Computed values

With DFT-PBE, we obtain for a substitutional Fe impurity at the Mn site in MnGa4 (R-3m) (1 in every 6 substituted) a lattice parameter a of 7.928 angstrom, a c of 4.853 angstrom, an average distance from the dopant site to its 8 nearest neighbors of 2.424 angstrom and a change in cell volume per atom of -0.288 %.
With DFT-PBE, we obtain for I substituting for Te (3-fold site) in a sheet of GeSb2Se2Te2 (1 in 8) a lattice parameter a of 4.200 angstrom, a geometric thickness (center to center of the outermost atoms) of 10.64 angstrom, an average distance from the dopant site to its 3 nearest neighbors of 3.012 angstrom and a relative change in area per atom of 2.771 %.
Calculations on a substitutional Cd impurity at the Ag site (site 3 of 3) in dyscrasite (Ag3Sb) (Pmm2) (1 in every 24 substituted) with DFT-PBEsol yield a lattice parameter a of 3.234 angstrom, a lattice constant b of 4.655 angstrom, a c of 5.054 angstrom, an average distance from the dopant site to its 12 nearest neighbors of 3.027 angstrom and a change in cell volume per atom of 0.765 %.
Calculations on a substitutional Cd impurity at the Al site in CuPt-ordered Ga0.5Al0.5As (R3m) (1 in every 7 substituted) with DFT-r2SCAN yield a lattice parameter a of 4.021 angstrom, a c of 19.83 angstrom, an average distance from the dopant site to its 4 nearest neighbors of 2.598 angstrom and a change in cell volume per atom of 1.428 %.
With PBE+D3(BJ), we obtain for Al8Se7S (Cm) a lattice parameter a of 33.06 angstrom, a lattice constant b of 3.708 angstrom and a c of 6.422 angstrom.
With DFT-PBEsol, we obtain for Ni2CuZn (Fm-3m) a lattice parameter a of 5.618 angstrom, a density of 9.225 g/cm^3, an average nearest-neighbor distance of 2.433 angstrom and a minimum atomic pair distance r_min of 2.433 angstrom.
Measurements on Li2O (Fm-3m) find a = 4.61 Å (fluorite) and a density of 2013 kg/m³ (298 K). With DFT-PBE, we obtain for Li2O (Fm-3m) a lattice parameter a of 4.626 angstrom, a density of 2.005 g/cm^3, an average nearest-neighbor distance of 2.003 angstrom and a mean Li–neighbor distance (4 nearest neighbors) of 2.003 angstrom.
With DFT-r2SCAN, we obtain for a substitutional P impurity at the Ge site in ordered Sn0.5Ge0.5 (P63mc) (12.5% P substitution) a lattice parameter a of 4.330 angstrom, a c of 7.078 angstrom, an average distance from the dopant site to its 4 nearest neighbors of 2.649 angstrom and a change in cell volume per atom of -0.347 %.
Calculations on Pt2PdNiSi4 (Pm) with DFT-PBEsol yield a lattice parameter a of 5.426 angstrom, a lattice constant b of 3.519 angstrom, a c of 5.894 angstrom and an angle between the a and c axes of the conventional cell of 90.12 degrees.
Experimentally, YTaO4 (P2/c) has a = 5.11, c = 5.292 Å (XRD, on the paper's own axes). With DFT-PBE, we obtain for M'-type YTaO4 a lattice parameter a of 5.145 angstrom, a lattice constant b of 5.536 angstrom and a c of 5.333 angstrom.
With DFT (LDA), we obtain for ordered Ge0.5Si0.5O2 (P21) a lattice parameter a of 4.864 angstrom, a lattice constant b of 4.890 angstrom and a c of 6.865 angstrom.
With DFT-PBEsol, we obtain for MnFeP2 (Pmn21) a lattice parameter a of 2.948 angstrom, a lattice constant b of 5.178 angstrom and a c of 5.774 angstrom.
Calculations on a substitutional Cl impurity at the P site in NbAsP (C2/m) (1 in every 12 substituted) with DFT-PBEsol yield a lattice parameter a of 9.178 angstrom, a lattice constant b of 3.343 angstrom, a c of 7.571 angstrom, an average distance from the dopant site to its nearest neighbor of 2.534 angstrom and a change in cell volume per atom of 0.900 %.
With DFT-PBE, we obtain for ordered Cd0.4Zn0.6S0.8Se0.2 (Cm) a lattice parameter a of 6.935 angstrom, a lattice constant b of 4.004 angstrom and a c of 16.79 angstrom.
With DFT-PBE, we obtain for ordered Zr0.5Ti0.5Si (Pmn21) a lattice parameter a of 3.727 angstrom, a lattice constant b of 6.772 angstrom, a c of 5.183 angstrom, a density of 4.957 g/cm^3, an average nearest-neighbor distance of 2.545 angstrom and a minimum atomic pair distance r_min of 2.442 angstrom.
With DFT-PBEsol, we obtain for a substitutional Pd impurity at the Ni site in CoPtNi (P3m1) (11.1% Pd substitution) a lattice parameter a of 2.625 angstrom, a c of 6.256 angstrom, an average distance from the dopant site to its 12 nearest neighbors of 2.630 angstrom and a change in cell volume per atom of 1.190 %.